* 1T-palladium ditelluride, -1.5% [0001] uniaxial strain: PET-OMat-S (machine-learned potential) lowest q = 0 optical phonon frequency ν_opt (minus sign if imaginary) 73.75 cm^-1
* W4Cu [I4/m]: r2SCAN meta-GGA ρab (phonon-limited, 300 K) 40.33 micro-ohm cm, c-axis resistivity due to electron-phonon scattering at room temperature 24.68 micro-ohm cm, electron-phonon coupling strength λ 0.773, electronic mean free path ℓ at room temperature 3.389 nm
* KLiCdSe2 [I-4m2]: PET-OMAD-S (machine-learned potential) C44 3.88 GPa, Poisson's ratio (Hill) 0.318
* CsSnTe2S [P1]: r2SCAN meta-GGA mean clamped-ion dielectric constant 6.762, long-wavelength index of refraction (isotropic average) 2.600
* Nb3Ir [Pm-3n]: r2SCAN+SOC volume per atom 17.1 Å³/atom [expt.: volume 16.89 Å³/atom (diffraction)]
* tau-manganese aluminum, -1% [100] uniaxial strain: HSE06 hybrid DFT magnetic moment per atom 1.83 μB per atom
* Ga5B3As8 [R3m]: GGA-PBEsol (remark: without LO-TO splitting) highest Γ-point phonon frequency 631 cm^-1
* Hf3Se2 [I4/mmm]: r2SCAN+D3(BJ) volume per atom 21.0 Å³/atom
* Ca2P2O7 [C2/m]: r2SCAN+rVV10 volume per atom 12.9 Å³/atom [expt.: Ca2P2O7 (P41): volume 12.27 Å³/atom (diffraction)]
* W2Al [I4/mcm]: GGA-PBEsol ΔHf 0.20 eV per atom
* Ba2NF [R-3m], +2.4% (0001) biaxial strain, out-of-plane dimension fixed: r2SCAN meta-GGA average distance from each atom to its closest neighbor 2.842 Å, shortest N–neighbor distance in the first coordination shell 2.794 Å, longest center-to-vertex distance in the N coordination polyhedron 2.794 Å
* CuAl7 [P-1]: PET-OMAD-S (machine-learned potential) ΔHf 0.00 eV per atom